First-principles data

a (111)-oriented antifluorite Li2Se surface (space group #225) (17.4 Å thin film) was studied in HSE06@PBE, where its calculated minimum direct energy gap equals 4.016 eV.
Within PBE0@PBE, the (0001) surface of rhombohedral gallium aluminum oxide (GaAlO3) (space group #148) (13.4 Å thin film) is found to have a calculated minimum direct energy gap of 6.057 eV. When GaAlO3 (alloy, R-3c) is measured, the band gap is 6.45 eV (film, XPS energy-loss onset).
Within PBE+D4, a (010)-oriented alpha-Bi2O3 surface (space group #14) (12.1 Å thin film) is found to have a calculated minimum direct energy gap of 2.402 eV. Measurements on bulk Bi2O3 (β, tetragonal, P-421c) find a band gap of 2.58 eV.
The (110) surface of AlN (space group F-43m) (7.7 Å film) was studied in HSE06@PBE, where its calculated minimum direct energy gap equals 3.987 eV. As measured, AlN (F-43m) has a smallest direct gap of 5.93 eV (film, spectroscopic ellipsometry).
A (10-10) film of GaSb (about 11 Å thick) was studied in HSE06@PBE, where its calculated minimum direct energy gap equals 1.224 eV.
A sheet of orthorhombic ordered Sb2Se1.5S1.5 (space group #31) (number of layers: 2) was studied in HSE06@PBE, where its calculated minimum direct energy gap equals 1.523 eV. Experiment gives Sb2Se1.5S1.5 (alloy, Pnma) a band gap of 1.33 eV (nanostructure, optical absorption).
Within PBE+D3, thortveitite-type Cd2As2O7 (space group #12) is found to have a calculated minimum direct energy gap of 1.927 eV.
a (100)-oriented monoclinic Pb6S5Se surface (space group #12) (12.8 Å thin film) was studied in HSE06, where its calculated minimum direct energy gap equals 1.700 eV.